C15 LuFe2 (space group Fd-3m, cubic) | r2SCAN+rVV10 | Lu spin magnetic moment ms 0.46 μ_B | Fe spin magnetic moment ms 2.48 μ_B; vs measured: ordered moment = 1.69 μB (polycrystal, for Fe, 4.2 K, 57Fe spin-echo NMR)